First-principles data

Calculations on BaPtTe (P-6m2, No. 187) with DFT-LDA yield a density of states within about 0.2 eV of the Fermi energy of 0.098 states/eV per atom.

With optB88-vdW, we obtain for HfPt<sub>2</sub>Cu (P4/mmm, No. 123) a density of states within about 0.2 eV of the Fermi energy of 0.632 states/eV per atom and a mean magnitude of the group velocity on the Fermi surface of 3.561 10⁵ m/s.

With MS2, we obtain for hcp Au (P6<sub>3</sub>/mmc, No. 194) a density of states within about 0.4 eV of the Fermi energy of 0.298 states/eV per atom.

With HSE06 hybrid DFT, we obtain for Ta<sub>5</sub>V (P-3m1, No. 164) a formation enthalpy of 0.04 eV/atom.

With PBEsol+SOC, we obtain for Pt<sub>2</sub>CuSi (P4/mmm, No. 123) a density of states within about 0.2 eV of the Fermi energy of 0.352 states/eV per atom and a mean magnitude of the group velocity on the Fermi surface of 5.812 10⁵ m/s.

With r2SCAN+rVV10, we obtain for ScNi<sub>2</sub>Al (P4/mmm, No. 123) a density of states within about 0.2 eV of the Fermi energy of 0.606 states/eV per atom and a mean magnitude of the group velocity on the Fermi surface of 4.697 10⁵ m/s.

With HSE03, we obtain for SrCuGa (P6<sub>3</sub>/mmc, No. 194) a density of states within about 0.2 eV of the Fermi energy of 0.734 states/eV per atom.

With r2SCAN meta-GGA, we obtain for Hf<sub>2</sub>GeN<sub>4</sub> (I-42d, No. 122) a lowest Γ-point phonon frequency excluding acoustic modes (imaginary reported as negative) of 80.60 1/cm, a mean clamped-ion dielectric constant of 6.867, a long-wavelength index of refraction (isotropic average) of 2.620 and an optical anisotropy Δn (n<sub>e</sub> − n<sub>o</sub>) of 0.097.

With DFT (PBEsol), we obtain for InGaSc₂N₄ (indium gallium scandium nitride) (R3m) (fixed InGaAl₂N₄ cell) a lowest Γ-point phonon frequency excluding acoustic modes (imaginary reported as negative) of 29.42 1/cm, a mean clamped-ion dielectric constant of 6.772, a long-wavelength index of refraction (isotropic average) of 2.602 and an optical anisotropy Δn (n<sub>e</sub> − n<sub>o</sub>) of 0.006.

Calculations on V<sub>3</sub>Mo<sub>3</sub>Al<sub>2</sub>C<sub>4</sub> (P3m1, No. 156) (fixed Ta<sub>3</sub>Mo<sub>3</sub>Al<sub>2</sub>C<sub>4</sub> cell) with DFT (PBEsol) yield a resistivity ρ at 300 K of 86.1 μΩ·cm.

With DFT (PBEsol), we obtain for SrZrO<sub>3</sub> (R-3, No. 148) a formation enthalpy of -3.32 eV/atom. In the lab, SrZrO3 (Pnma) shows a formation enthalpy of -1767.3 kJ/mol (298 K).

With HSE06 hybrid DFT, we obtain for Y<sub>2</sub>Cu<sub>2</sub>Te (P-6m2, No. 187) an average volume per atom of 23.4 Å³/atom.

With PET-OMat-S (machine-learned potential), we obtain for Na<sub>3</sub>Sr<sub>3</sub>AsSb<sub>2</sub> (P-62m, No. 189) (at p = 6 GPa) a lowest Γ-point phonon frequency excluding acoustic modes (imaginary reported as negative) of 95.81 1/cm.

Calculations on Cd<sub>3</sub>Mg<sub>3</sub>S<sub>4</sub>Se<sub>2</sub> (P3m1, No. 156) with HSE06 hybrid DFT yield a formation enthalpy of -1.11 eV/atom.

With HSE06 hybrid DFT, we obtain for K<sub>2</sub>CdTe<sub>2</sub> (Ibam, No. 72) a calculated VBM–CBM gap of 2.67 eV.

With HSE06 hybrid DFT, we obtain for RhPdZnAl (P4mm, No. 99) (at p = 3 GPa) a lowest Γ-point phonon frequency excluding acoustic modes (imaginary reported as negative) of 127.7 1/cm.

Calculations on Y<sub>4</sub>HfZrN<sub>6</sub> (C2/m, No. 12) with SCAN+rVV10 yield an average volume per atom of 13.4 Å³/atom.

With r2SCAN meta-GGA, we obtain for CsK<sub>3</sub>H<sub>4</sub> (I4/mmm, No. 139) (+2.4% biaxial strain parallel to (001), zero out-of-plane strain) a static dielectric constant ε<sub>0</sub> of 14.0.

With B1WC, we obtain for In<sub>5</sub>P<sub>4</sub>As (I-4m2, No. 119) a calculated minimum direct energy gap of 0.975 eV.

With PET-OMAD-S+D3(BJ) (machine-learned potential), we obtain for Li<sub>2</sub>MgHfSe<sub>4</sub> (P2/m, No. 10) a lowest Γ-point phonon frequency excluding acoustic modes (imaginary reported as negative) of 58.36 1/cm.

With DFT (PBEsol), we obtain for Mo2N (R-3m) an average volume per atom of 11.7 Å³/atom. In the lab, Mo2N (I41/amd) shows a volume of 11.76 Å³/atom (diffraction).

Calculations on SnSi<sub>3</sub>O<sub>8</sub> (Pmmm, No. 47) with DFT (PBEsol) yield a bulk modulus K of 260 GPa.

Calculations on RuRh<sub>2</sub>In<sub>3</sub> (P4/mmm, No. 123) with HISS yield a density of states within about 0.4 eV of the Fermi energy of 0.205 states/eV per atom.

Calculations on Sc<sub>4</sub>PdNi<sub>2</sub>Cu (R-3m, No. 166) with rev-vdW-DF2 yield a density of states within about 0.2 eV of the Fermi energy of 0.682 states/eV per atom.